DFT results

PbSi5Ge4C2 (Cm) / PBEsol+D3(BJ) / density of states within about 0.4 eV of the Fermi energy 0.122 states/eV per atom
cubic dicobalt silicide (Fm$\bar{3}$m, #225), no spin / r²SCAN (remark: doubtful) / density of states within about 0.4 eV of the Fermi energy 1.152 states/eV per atom
HfNbO4 (Pmmn), +0.5% biaxial strain in the (001) plane / PBE (remark: doubtful: the average over energy may be far from the value at the Fermi level itself, and can even change the other way) / density of states within about 0.4 eV of the Fermi energy 0.511 states/eV per atom
Ti2NbMoS8 (C2/m), -1% biaxial strain in the (100) plane / PBE / density of states within about 0.4 eV of the Fermi energy 0.472 states/eV per atom
MnCuAlSn (P4mm) / PBE / density of states within about 0.4 eV of the Fermi energy 0.567 states/eV per atom / maximum atom-resolved spin moment 2.583 μ_B
tetragonal Pd$_3$La$_4$O$_{10}$ (I4/mmm, #139), on the lattice of La4Ni3O10 / PBEsol / density of states within about 0.4 eV of the Fermi energy 0.146 states/eV per atom
GaB5N4P2 (P3m1) / PBE+D3(BJ) / density of states within about 0.4 eV of the Fermi energy 0.071 states/eV per atom
LuFe6Ge3Si3 (P-6m2), spins alternating (0001) planes / r²SCAN / density of states within about 0.4 eV of the Fermi energy 0.453 states/eV per atom / maximum atom-resolved spin moment 2.261 μ_B
trigonal ordered HfW$_{0.5}$Mo$_{1.5}$N$_3$ (P3m1, #156) / WC / density of states within about 0.4 eV of the Fermi energy 0.362 states/eV per atom
orthorhombic AuMn$_2$ (Cmcm, #63) / WC / density of states within about 0.4 eV of the Fermi energy 1.052 states/eV per atom / maximum atom-resolved spin moment 3.097 μ_B; vs experiment: AuMn2 (tetragonal I4/mmm): ordered moment = 4 μB (for Mn, neutron powder diffraction)
HfTi5N6 (C2/m), +1.6% biaxial strain in the (010) plane / LDA / density of states within about 0.4 eV of the Fermi energy 0.408 states/eV per atom / energy relative to the unstrained structure 9.056 meV atom⁻¹ / direction-averaged in-plane stress σ$_{ip}$ (positive for tension) 9.508 GPa
orthorhombic ordered Pd$_2$Ge$_{0.5}$Si$_{0.5}$ (Pmmn, #59) / AM05 / density of states within about 0.4 eV of the Fermi energy 0.474 states/eV per atom
tetragonal Ta$_2$HfC$_3$ (I4/mmm, #139) / rSCAN / density of states within about 0.4 eV of the Fermi energy 0.268 states/eV per atom
trigonal Ga$_3$N$_2$P (P3m1, #156), +2.4% biaxial strain in the (0001) plane / LDA / density of states within about 0.4 eV of the Fermi energy 0.043 states/eV per atom
orthorhombic VTi$_3$O$_8$ (Cmmm, #65), +2.4% biaxial strain in the (100) plane / PBEsol (remark: doubtful: the average over energy may be far from the value at the Fermi level itself, and can even change the other way) / density of states within about 0.4 eV of the Fermi energy 0.291 states/eV per atom / spin polarization near the Fermi level 85.60 %
WMoC (Pna21) / PBE / density of states within about 0.4 eV of the Fermi energy 0.534 states/eV per atom
hexagonal In$_6$Ni$_4$Rb (P$\bar{6}$m2, #187) / PBEsol / density of states within about 0.4 eV of the Fermi energy 0.511 states/eV per atom
Si2CGe (Cm), +2.4% uniaxial strain along [100] / PBE+D3(BJ) / density of states within about 0.4 eV of the Fermi energy 0.187 states/eV per atom
Re4S3Se3Te2 (Pm) / PBE+D3(BJ) / density of states within about 0.4 eV of the Fermi energy 0.313 states/eV per atom
cubic Fe$_3$N$_4$ (Fd$\bar{3}$m, #227) / LDA / density of states within about 0.4 eV of the Fermi energy 0.707 states/eV per atom / spin polarization near the Fermi level -26.91 % / maximum atom-resolved spin moment 1.565 μ_B
cubic CoTi$_3$Si$_8$ (Pm$\bar{3}$m, #221) / r²SCAN / density of states within about 0.4 eV of the Fermi energy 0.604 states/eV per atom
rhombohedral Sn$_5$Si$_9$ (R3m, #160), -2.4% uniaxial strain along [11-20] / PBE / density of states within about 0.4 eV of the Fermi energy 0.075 states/eV per atom / energy relative to the unstrained structure 4.787 meV atom⁻¹ / uniaxial normal stress (compression negative) -2.438 GPa
trigonal ordered Hf$_{0.5}$Zr$_{0.5}$Mo$_2$N$_3$ (P312, #149), -1% biaxial strain in the (0001) plane / r2SCAN+SOC / density of states within about 0.4 eV of the Fermi energy 0.295 states/eV per atom
cubic AuMn (Pm$\bar{3}$m, #221), -0.5% uniaxial strain along [001] / PBE / density of states within about 0.4 eV of the Fermi energy 0.582 states/eV per atom / maximum atom-resolved spin moment 3.923 μ_B / energy relative to the unstrained structure 0.018 meV atom⁻¹ / uniaxial normal stress (compression negative) -0.090 GPa; vs experiment: unstrained AuMn (phase not stated): ordered moment = 4.6 μB (for Mn, neutron diffraction)